NaTiSe4 (P21/c): theory against experiment

Volume. Calculations give 23.74 Å³/atom with r2SCAN+D3(BJ), 24.86 Å³/atom with r2SCAN, 24.64 Å³/atom with PET-MAD-S 1.6 (machine-learned potential), 25.24 Å³/atom with HSE06, 23.6 Å³/atom with PBEsol and 22.77 Å³/atom with LDA. Experiment gives 23.86 Å³/atom (diffraction).